Calculated properties

According to WC, GaBP2 (No. 115) (+0.5% uniaxial strain along [001]) has an atomic volume of 15.8 Å3/atom.
At the HSE level, InScO2 (No. 12) shows an atomic volume of 15.2 Å3/atom.
At the MACE-MPA-0 (machine-learned potential) level, Cd3Ag (No. 65) shows an atomic volume of 20.6 Å3/atom.
At the BLYP level, YNi2Al3 (No. 191) shows an atomic volume of 16.5 Å3/atom.
At the DFT-LDA level, RbNaS (No. 129) shows an atomic volume of 25.9 Å3/atom. In experiments on it, the volume is 27.78 Å³/atom (diffraction).
According to SCAN+rVV10, HfZr2Ti6CN2 (No. 8) has an atomic volume of 15.1 Å3/atom.
At the MACE-MPA-0 (machine-learned potential) level, Pb3Sn3SeS5 (No. 8) (-0.75% biaxial strain in the (100) plane) shows an atomic volume of 27.5 Å3/atom.
According to r²SCAN, Ti2InN (No. 166) has an atomic volume of 14.3 Å3/atom.
At the GGA-PBEsol level, ZnS (No. 156) (-2% biaxial strain in the (11-20) plane) shows an atomic volume of 18.8 Å3/atom. Experiment gives unstrained ZnS (4-layer polytype, P63mc) a volume of 19.81 Å³/atom (diffraction).
At the rVV10 level, POFCl2 (No. 14) (at 2 GPa) shows an atomic volume of 18.6 Å3/atom.
According to vdW-DF3-opt2, Al4TeSeS2 (No. 160) (at 4 GPa) has an atomic volume of 22.6 Å3/atom.
According to GGA-PBEsol, InGa2Bi3 (No. 119) has an atomic volume of 33.8 Å3/atom.
According to DFT-LDA, BaNb2O6 (No. 12) has an atomic volume of 15.3 Å3/atom. In the lab, BaNb2O6 (P21/c) shows a volume of 13.86 Å³/atom (diffraction).
According to SCAN+rVV10, Ga2S3 (Pbcn) has an atomic volume of 17.5 Å3/atom. Measurements on Ga2S3 (Cc) find a volume of 21.34 Å³/atom (294 K, diffraction).
According to r²SCAN+SOC, SrMgTiPt2 (I-4m2) has an atomic volume of 21.0 Å3/atom.
At the PET-OMat-S+D3(BJ) (machine-learned potential) level, hexagonal ZnTiO3 shows an atomic volume of 10.5 Å3/atom.
According to r²SCAN, Y2Ni2In (No. 71) has an atomic volume of 19.9 Å3/atom.
According to PET-OMat-S (machine-learned potential), purple gold (AuAl2) has an atomic volume of 18.5 Å3/atom. In experiments on AuAl2 (Fm-3m), the volume is 18.00 Å³/atom (diffraction).
According to DFT-LDA, Ba2Zn4Al2SiGe (Amm2) has an atomic volume of 20.2 Å3/atom.
At the vdW-DF-cx level, Y2ZnAl (No. 225) shows an atomic volume of 22.4 Å3/atom.
At the PET-OMat-S (machine-learned potential) level, Pb5SSe3Te (No. 107) shows an atomic volume of 30.9 Å3/atom.
At the r²SCAN level, NiAs-type MgSe (P63/mmc) shows an atomic volume of 20.5 Å3/atom.
According to GGA-PBEsol, La2Rh2AlSi (No. 99) has an atomic volume of 21.3 Å3/atom.
According to AM05, Mg6IrAg2 (No. 164) has an atomic volume of 18.1 Å3/atom.
According to r²SCAN, Al3BP3As (No. 25) has an atomic volume of 18.6 Å3/atom.
At the HSE level, Pt2HfGe2 (I4/mmm) shows an atomic volume of 17.4 Å3/atom.
At the PET-OMAD-S (machine-learned potential) level, ordered In0.25Al0.75N (No. 156) (at 8 GPa) shows an atomic volume of 11.2 Å3/atom.
At the r²SCAN level, Ir2NiCuAl4 (Cmmm) shows an atomic volume of 12.9 Å3/atom.
At the PET-OMat-S (machine-learned potential) level, Si3Ge2Sn (No. 156) shows an atomic volume of 23.8 Å3/atom.
According to r²SCANh, KNa2Au3BiSb (No. 160) has an atomic volume of 26.8 Å3/atom.
At the GGA-PBEsol level, Sr2AuAs (Fm-3m) shows an atomic volume of 26.4 Å3/atom.
According to GGA-PBEsol, BaAg2SiTeS2Se (No. 8) has an atomic volume of 24.9 Å3/atom.